Computed values

Task: estimate the LDA result for Te (Pm3̄m) (started as Pm-3m).
Answer: average volume per atom 31.4 Å³ per atom
As measured, Te (P3121) has a volume of 34.00 Å³/atom (diffraction).

Task: estimate the r2SCAN result for TaWSi₂C₄ (P3m1) (-2.4% biaxial strain in the (0001) plane).
Answer: average volume per atom 11.5 Å³ per atom

Q: What does PBEsol give for fluorite-type PtSn₂?
A: The average volume per atom is 22.4 Å³ per atom.
Experiment gives it a volume of 22.19 Å³/atom (diffraction).

Q: What does PET-OMat-S (machine-learned potential) give for GaAlO₃ (R3c) (-2% biaxial strain in the (0001) plane)?
A: The average volume per atom is 9.1 Å³ per atom.

Q: What does PBEsol give for Sn₂Mo₃Ge₅ (I4̄m2)?
A: The average volume per atom is 23.0 Å³ per atom.

Task: estimate the LDA result for CsCl-type RuSi (Pm3̄m).
Answer: average volume per atom 12.1 Å³ per atom

Task: estimate the PBE result for K₆ZnS₄ (P6₃mc) (+1.5% uniaxial strain along [11-20]).
Answer: average volume per atom 29.9 Å³ per atom

Task: estimate the PBE result for Fe₂ZrSi₂ (I4/mmm).
Answer: average volume per atom 13.8 Å³ per atom

Q: What does LDA give for rutile-type ZrO₂?
A: The average volume per atom is 12.5 Å³ per atom.
Experimentally, ZrO2 (P21/c) has a volume of 11.72 Å³/atom (diffraction).

Q: What does PBEsol give for ScInO₃ (R32)?
A: The average volume per atom is 12.2 Å³ per atom.

Task: estimate the PBEsol result for GaN (+1.2% biaxial strain in the (11-20) plane).
Answer: average volume per atom 11.6 Å³ per atom
As measured, unstrained GaN (P63mc) has a volume of 11.52 Å³/atom (diffraction).

Q: What does r2SCAN+D3(BJ)-ATM give for Cs₂SiF₆ (Fm3̄m)?
A: The average volume per atom is 19.2 Å³ per atom.
Experiment gives it a volume of 19.52 Å³/atom (diffraction).

Q: What does SevenNet-l3i5+D3(BJ) (machine-learned potential) give for InGa2AsSb2 (I-4m2)?
A: The average volume per atom is 28.6 Å³ per atom.

Q: What does MACE-MPA-0 (machine-learned potential) give for SbGaAlP₃ (Imm2)?
A: The average volume per atom is 23.3 Å³ per atom.

Task: estimate the PBE+U result for Gd₃RuRh (P6₃/m).
Answer: average volume per atom 24.7 Å³ per atom

Q: What does PBEsol give for ZrGeSi₂O₈ (C2/m) (at 2 GPa)?
A: The average volume per atom is 9.4 Å³ per atom.

Task: estimate the MACE-MPA-0 (machine-learned potential) result for GaAl₂Sb₃ (Imm2) (+1.5% uniaxial strain along [010]).
Answer: average volume per atom 30.1 Å³ per atom

Q: What does r2SCAN give for NiWO4 (P2/c) (spins ferromagnetic)?
A: The average volume per atom is 10.6 Å³ per atom.
In the lab, NiWO4 (P2/c) shows a volume of 10.65 Å³/atom (diffraction).

Q: What does rigid-ion Morse (force field) give for SiO₂ (I4̄) (remark: doubtful)?
A: The average volume per atom is 16.0 Å³ per atom.
Experimentally, SiO2 (P3221) has a volume of 12.54 Å³/atom (diffraction).

Task: estimate the PBEsol result for Ge₂SeTe (P3m1) (-0.75% uniaxial strain along [11-20]).
Answer: average volume per atom 23.8 Å³ per atom

Task: estimate the PBEsol+U result for MgCuO₂ (P6̄m2).
Answer: average volume per atom 10.9 Å³ per atom

Task: estimate the PBE result for tetragonal SrRuO₃ (I4/mcm).
Answer: average volume per atom 12.4 Å³ per atom
As measured, SrRuO3 (Pnma) has a volume of 12.08 Å³/atom (diffraction).

Q: What does PBEsol give for beta-Li₃VO₄ (at 3 GPa)?
A: The average volume per atom is 10.1 Å³ per atom.
As measured, Li3VO4 (Pmn21) at ambient pressure has a volume of 10.65 Å³/atom (diffraction).

Q: What does Stillinger-Weber (force field) give for Zn₃SSe₂ (I4̄m2) (-3% uniaxial strain along [001])?
A: The average volume per atom is 21.7 Å³ per atom.

Q: What does vdW-DF-C09 give for TiN (P6₃/mmc)?
A: The average volume per atom is 9.4 Å³ per atom.
In the lab, TiN (Fm-3m) shows a volume of 9.51 Å³/atom (diffraction).

Task: estimate the PBEsol result for c-BP.
Answer: average volume per atom 11.6 Å³ per atom
When it is measured, the volume is 11.68 Å³/atom (diffraction).

Q: What does PET-OMat-S (machine-learned potential) give for gamma-CuI?
A: The average volume per atom is 27.9 Å³ per atom.
In experiments on it, the volume is 27.74 Å³/atom (diffraction).

Task: estimate the PBE result for W.
Answer: average volume per atom 16.1 Å³ per atom
Measurements on it find a volume of 15.85 Å³/atom (diffraction).

Q: What does PET-OMAD-S (machine-learned potential) give for WNb2C3 (P-3m1)?
A: The average volume per atom is 10.8 Å³ per atom.

Q: What does MACE-MPA-0+D3(BJ) (machine-learned potential) give for LiInSn2O6 (Pmm2) (-1.5% biaxial strain in the (001) plane)?
A: The average volume per atom is 13.7 Å³ per atom.

Q: What does PBE give for InN?
A: The average volume per atom is 16.0 Å³ per atom.
Measurements on it find a volume of 15.39 Å³/atom (diffraction).

Q: What does PBEsol give for CuNi4FeS8 (F-43m) (-1% uniaxial strain along [111])?
A: The average volume per atom is 14.5 Å³ per atom.